| Formula | Symmetry | Case | Functional | Remark | Result | expt. |
|---|---|---|---|---|---|---|
| Al1 B1 O4 Zn1 | I-4, No. 82 | pressurized to 4 GPa | r2SCAN meta-GGA | - | computed lowest direct bandgap 5.213 eV | - |
| Mg3 Pb1 Se4 | I-42m, No. 121 | - | DFT (PBEsol) | - | computed lowest direct bandgap 2.220 eV | - |
| Al2 C1 S1 | P-4m2, No. 115 | - | HSE06 hybrid DFT | - | computed lowest direct bandgap 2.305 eV | - |
| Al1 B1 N2 | Pm, No. 6 | pressurized to 2.5 GPa | HSE03 | - | computed lowest direct bandgap 4.321 eV | - |
| As1 S3 Sc1 | R3c, No. 161 | - | DFT (PBEsol) | - | computed lowest direct bandgap 1.561 eV | - |
| Cd1 P1 Sb1 Sr2 | Cmc21, No. 36 | in the Sr2CdAsSb lattice | DFT (PBEsol) | - | computed lowest direct bandgap 0.371 eV | - |
| Y2SeO5 | Aem2 | on the lattice of Bi2SeO5 | HISS+SOC | - | computed lowest direct bandgap 6.041 eV | - |
| F7 Lu1 Na1 Y1 | Amm2, No. 38 | - | HSE06 hybrid DFT | - | computed lowest direct bandgap 8.114 eV | - |
| Al1 B7 N8 | P3m1, No. 156 | biaxial ε∥ = +1%, (0001) plane | HSE06 hybrid DFT | - | computed lowest direct bandgap 6.426 eV | - |
| cubic Rb2TeI6 | - | in the Cs2TeI6 lattice | r2SCAN50 | - | computed lowest direct bandgap 4.124 eV | - |
| orthorhombic BeSiN2 | Pna21 | +0.8% biaxial strain in the (001) plane | r2SCAN meta-GGA | - | computed lowest direct bandgap 5.983 eV | - |
| KBiO2 | C2/c | - | WC | - | computed lowest direct bandgap 1.744 eV | - |
| Ga4AsSb3 | I-42m | - | DFT-LDA | doubtful: the gap is so narrow that the bands may be crossed or inverted | computed lowest direct bandgap 0.095 eV | GaAs0.25Sb0.75 (alloy, F-43m): band gap = 0.68 eV (polycrystal, 300 K, optical) |
| Bi1 Hg1 O1 Se1 | C2, No. 5 | in the HgBiOS lattice | B1WC | - | computed lowest direct bandgap 2.313 eV | - |
| Pb1 S6 Si2 Sn1 | P312, No. 149 | - | HSE06 hybrid DFT | - | computed lowest direct bandgap 1.731 eV | - |
| Br1 Cl2 In1 | P1, No. 1 | - | DFT-LDA | - | computed lowest direct bandgap 2.935 eV | - |
| Rb3VO4 | P-43m | - | HSE06 hybrid DFT | - | computed lowest direct bandgap 3.812 eV | - |
| Al1 As5 In4 | I-4m2, No. 119 | - | HSE06 hybrid DFT | - | computed lowest direct bandgap 0.805 eV | - |
| O3 Sn1 Zn1 | R3c, No. 161 | in the CdSnO3 lattice | HSE06 hybrid DFT | - | computed lowest direct bandgap 2.370 eV | unstrained O3 Sn1 Zn1 (R3c): band gap = 3.4 eV |
| Bi1 Na2 O6 Ta1 | R3, No. 146 | - | HSE06 hybrid DFT | - | computed lowest direct bandgap 3.075 eV | - |
| O4 Sn1 Sr2 | Pbam, No. 55 | in the Ca2SnO4 lattice | r2SCAN meta-GGA | - | computed lowest direct bandgap 3.776 eV | unstrained O4 Sn1 Sr2 (Cmce): optical gap = 4.6 eV (roughly, at an unstated temperature, by optical absorption) |
| Cs1 F1 H2 Sr1 | P4/mmm, No. 123 | biaxial ε∥ = +1%, (001) plane | OFR2 | - | computed lowest direct bandgap 2.912 eV | - |
| theta-Al2O3 | C2/m | at 1.5 GPa | HSE06 hybrid DFT | - | computed lowest direct bandgap 6.963 eV | Al2O3 (hR10, R-3c) at ambient pressure: band gap = 8.7 eV (ceramic, >99% purity) |
| Ag1 K1 S2 Zn1 | P2/c, No. 13 | - | r2SCAN+D4+SOC | - | computed lowest direct bandgap 2.168 eV | - |
| vacancy-ordered double perovskite Rb2SnCl6 | Fm-3m | - | HSE06 hybrid DFT | - | computed lowest direct bandgap 3.913 eV | optical gap = 4.42 eV (powder, diffuse reflectance) |
| wurtzite AlN | P63mc | -1.2% biaxial strain in the (10-10) plane | TPSSh | - | computed lowest direct bandgap 5.164 eV | unstrained AlN (hexagonal, P63mc): band gap = 6.0 eV |
| CuAlCOCl4 | P-1 | - | ωB97X | doubtful: the cell may not be fully relaxed | computed lowest direct bandgap 10.81 eV | - |
| Ga2 O3 | R3m, No. 160 | - | optB88-vdW | - | computed lowest direct bandgap 1.547 eV | Ga2 O3 (β, monoclinic, C2/m): smallest direct gap = 4.76 eV |
| Ru2 Si1 Zr1 | Fm-3m, No. 225 | in the TiRu2Si lattice | HSEsol | - | computed lowest direct bandgap 1.185 eV | - |
| S3 Sc2 | Immm, No. 71 | in the Sc2Se3 lattice | HSE06 hybrid DFT | - | computed lowest direct bandgap 2.839 eV | unstrained S3 Sc2 (Fddd): band gap = 2.8 eV |
| Al2 K1 Nb1 O6 | C2/m, No. 12 | - | DD-RSH-CAM | - | computed lowest direct bandgap 6.657 eV | - |
| Ba1 Bi2 Mn2 | I4/mmm, No. 139 | pressurized to 1.5 GPa | HSE06 hybrid DFT | - | computed lowest direct bandgap 0.804 eV; maximum site-projected spin moment 4.567 Bohr magnetons | Ba1 Bi2 Mn2 (I4/mmm): ordered moment = 3.83 μB (for Mn, at 4 K, by neutron diffraction, on a single crystal) |